{"formula": "InBi", "sg": "No. 129", "case": "+2.25% shear strain between [100] and [001]", "xc": "HSEsol", "remark": "without LO-TO splitting", "ω_max(Γ) [cm-1]": 132}
{"formula": "ZnGa2SiAs4", "sg": "I-42m", "case": "-1% biaxial strain in the (100) plane", "xc": "HSE06", "remark": "without LO-TO splitting", "ω_max(Γ) [cm-1]": 400}
{"formula": "KBrF₂", "sg": "No. 166", "xc": "PBEsol", "remark": "without LO-TO splitting", "ω_max(Γ) [cm-1]": 460}
{"formula": "CaGeAs₂O₈", "sg": "No. 12", "xc": "r2SCAN+D3(BJ)", "remark": "without LO-TO splitting", "ω_max(Γ) [cm-1]": 949}
{"formula": "HfSn₂S₄Se₂", "sg": "No. 8", "xc": "PET-OMAD-S+D3(BJ) (machine-learned potential)", "remark": "without LO-TO splitting", "ω_max(Γ) [cm-1]": 325}
{"formula": "ordered PbSe₀.₇₅Te₀.₂₅", "sg": "No. 44", "xc": "PBEsol", "remark": "without LO-TO splitting", "ω_max(Γ) [cm-1]": 130}
{"formula": "CdMg₂O₃", "sg": "No. 156", "xc": "r2SCAN", "remark": "without LO-TO splitting", "ω_max(Γ) [cm-1]": 626}
{"formula": "Co4Ni", "sg": "Immm", "case": "+1.2% biaxial strain in the (100) plane", "xc": "PBEsol", "remark": "without LO-TO splitting", "ω_max(Γ) [cm-1]": 249}
{"formula": "KNaCdO₂", "sg": "No. 12", "case": "on the lattice of RbNaCdO2", "xc": "B3LYP", "remark": "without LO-TO splitting", "ω_max(Γ) [cm-1]": 463}
{"formula": "Fe₂O₅", "sg": "No. 12", "case": "on the lattice of Ru2O5", "xc": "r2SCAN", "remark": "without LO-TO splitting", "ω_max(Γ) [cm-1]": 656}
{"formula": "In₃Al₃P₂Sb₄", "sg": "No. 156", "xc": "PET-MAD-S 1.6 (machine-learned potential)", "remark": "without LO-TO splitting", "ω_max(Γ) [cm-1]": 407}
{"formula": "scheelite-type YVO₄", "case": "-2% uniaxial strain along [001]", "measured": "unstrained YVO4 (I41/a): highest zone-centre phonon 828 cm⁻¹ (Raman scattering)", "xc": "PBEsol", "remark": "without LO-TO splitting", "ω_max(Γ) [cm-1]": 834}
{"formula": "Zn₄SSeTe₂", "sg": "No. 8", "xc": "Stillinger-Weber (force field)", "remark": "without LO-TO splitting", "ω_max(Γ) [cm-1]": 408}
{"formula": "FeCuN", "sg": "P4/nmm", "case": "at 12 GPa", "xc": "HISS", "remark": "doubtful; without LO-TO splitting", "ω_max(Γ) [cm-1]": 580}
{"formula": "Ge₂N₂S", "sg": "No. 139", "xc": "r2SCAN", "remark": "doubtful; without LO-TO splitting", "ω_max(Γ) [cm-1]": 686}
{"formula": "Ag₂MgZnAs₂", "sg": "No. 115", "xc": "GAM", "remark": "without LO-TO splitting", "ω_max(Γ) [cm-1]": 194}
{"formula": "PtRh₃", "sg": "No. 65", "xc": "PET-OMAD-S (machine-learned potential)", "remark": "without LO-TO splitting", "ω_max(Γ) [cm-1]": 237}
{"formula": "Rb₂CdF₆", "sg": "No. 225", "xc": "PET-MAD-S 1.6 (machine-learned potential)", "remark": "without LO-TO splitting", "ω_max(Γ) [cm-1]": 487}
{"formula": "NaLaRuH₆", "sg": "No. 216", "case": "+2.25% shear strain between [001] and [110]", "xc": "PBEsol", "remark": "without LO-TO splitting", "ω_max(Γ) [cm-1]": 1801}
{"formula": "Ti₅Ru", "sg": "No. 65", "case": "+1% uniaxial strain along [100]", "xc": "PBEsol", "remark": "without LO-TO splitting", "ω_max(Γ) [cm-1]": 263}
{"formula": "La2ZnIn3", "sg": "Cm", "xc": "SevenNet-0 (machine-learned potential)", "remark": "without LO-TO splitting", "ω_max(Γ) [cm-1]": 137}
{"formula": "BaScCuTe₃", "sg": "No. 11", "xc": "PET-OMat-S (machine-learned potential)", "remark": "without LO-TO splitting", "ω_max(Γ) [cm-1]": 218}
{"formula": "CdPd₅As", "sg": "No. 123", "xc": "PBEsol", "remark": "without LO-TO splitting", "ω_max(Γ) [cm-1]": 241}
{"formula": "Rh₅Sb₃", "sg": "No. 65", "xc": "PBEsol", "remark": "without LO-TO splitting", "ω_max(Γ) [cm-1]": 245}